* Zr2N2S (space group P63/mmc): GW (G₀W₀@r²SCAN) calculated smallest direct band-gap energy E<sub>g</sub>,dir 2.60 eV, Z factor at the valence band edge 0.77, QP weight at the CBM 0.80, calculated band-gap energy (incl. SOC) 1.50 eV, calculated lowest direct energy gap with spin–orbit effects 2.59 eV [experiment: Zr2N2S (P63/mmc): optical gap = 2.9 eV (film, nanostructure, 99 nm, ellipsometry)]
* cubic Tm<sub>6</sub>Mn<sub>23</sub> (space group #225): r2SCAN meta-GGA shortest Mn–Mn bond length 2.58 Å, first-neighbor distance r(Tm–Mn) 3.08 Å
* monoclinic Nb<sub>2</sub>Mo<sub>4</sub>Zn<sub>3</sub>C<sub>3</sub> (space group #15): r2SCAN meta-GGA electron occupation of the 4d subshell per niobium atom 4.2, centre of gravity of the occupied Nb 4d states with respect to the Fermi energy -3.09 eV, electron occupation of the 4d subshell per molybdenum atom 5.3, centre of gravity of the occupied Mo 4d states with respect to the Fermi energy -3.43 eV, electron occupation of the 3d subshell per zinc atom 9.9, centre of gravity of the occupied Zn 3d states with respect to the Fermi energy -7.34 eV
* monoclinic Ca<sub>2</sub>NiNb<sub>2</sub>O<sub>8</sub> (space group #15): r²SCAN+U first-neighbor distance r(Nb–O) 1.85 Å, first-neighbor distance r(Ni–O) 2.08 Å, first-neighbor distance r(Ca–O) 2.21 Å
* Mg2Au2Sn (space group P4/mbm): r2SCAN meta-GGA calculated electronic band gap 0.00 eV
* SrSn2Se3 (space group Immm): r²SCAN+rVV10 shifted to the HSE06 gap calculated blueshift of the absorption onset from the bandgap 0.20 eV, direct absorption edge (α = 10 μm⁻¹) 1.29 eV, 589 nm absorption coefficient due to k-conserving transitions 23 per μm, theoretical maximum power conversion efficiency of a 0.5 μm thick solar cell from direct absorption 25.0 %
* Ca3Ge3Mo2O12 (space group Ia-3d): HSE06 hybrid DFT calculated electronic band gap 2.69 eV
* trigonal CsLiNpBr<sub>6</sub> (space group #163): r²SCAN+rVV10 formation enthalpy -1.76 eV per atom
* monoclinic Ba<sub>16</sub>Re<sub>6</sub>O<sub>37</sub> (space group #12): r²SCAN+SOC energy separation of the spin-split valence bands 0.00 meV, linear spin-splitting coefficient for holes 0.00 eV Å, conduction-band spin splitting 0.00 meV, CB spin-splitting coefficient α 0.00 eV Å
* tetragonal NiZn<sub>2</sub> (space group #123): r2SCAN meta-GGA unscreened plasma energy of the conduction electrons 6.78 eV, minimum unscreened ħω_p over polarizations 5.49 eV, energy of the lowest plasmon mode 13.14 eV, LSPR quality factor −ε′/ε″ (λ = 633 nm) 0.27, solar absorptance at zero transmittance 36 %, visible light transmittance of a 10 nm film 38 %
* LaNb2Al4 (space group I4/mmm): r2SCAN meta-GGA ⟨ε<sub>2</sub>^inter⟩ (800–2500 nm) 33
* La8PtSe4S3 (space group R-3m): r²SCAN+rVV10 Drude plasma energy ħΩ_p 2.43 eV, rms band velocity at the Fermi level 3.57 ×10⁵ m/s, resistivity–mean free path product (ρλ) 33.1 ×10⁻¹⁶ Ω m², smallest intraband plasma frequency 2.38 eV, maximum plasma frequency 2.54 eV, ρλ along the most favorable axis 29.1 ×10⁻¹⁶ Ω m²